Tl$_{6}$InAs$_{3}$ (P2$_{1}$/m, monoclinic) by r2SCAN+rVV10 => volume 28.8 Å³/atom
Ni2FeF6 (P42/mnm) by r2SCAN+U => volume 11.5 Å³/atom
HBO$_{2}$ (P2$_{1}$2$_{1}$2$_{1}$, orthorhombic) by r²SCAN => volume 6.9 Å³/atom [experimental value: HBO2 (P21/c): volume 8.88 Å³/atom (diffraction)]
Mn$_{3}$O(CN$_{2}$)$_{2}$ (R$\bar{3}$m, rhombohedral) by r²SCAN => volume 11.1 Å³/atom
CaCoRu2Si2 (Cmmm) by r²SCAN => volume 15.3 Å³/atom
Th3O4S2 (Pnma) by r2SCAN+rVV10 => volume 16.8 Å³/atom
KLiSO4 (P63) by HSE06 => volume 14.4 Å³/atom [experimental value: volume 14.12 Å³/atom (diffraction)]
Co2Mn3F10 (C2) by r2SCAN+U => volume 12.4 Å³/atom
CaPt$_{5}$ (P6/mmm, hexagonal) by r2SCAN+rVV10 => volume 17.9 Å³/atom
LaPd$_{5}$Au$_{2}$ (P4/mmm, tetragonal) by r²SCAN => volume 17.4 Å³/atom
Rb$_{2}$LiAlF$_{6}$ (P4/mmm, tetragonal) by r2SCAN0 => volume 13.5 Å³/atom
YTa4Se4S4 (F-43m) by PBE => volume 23.2 Å³/atom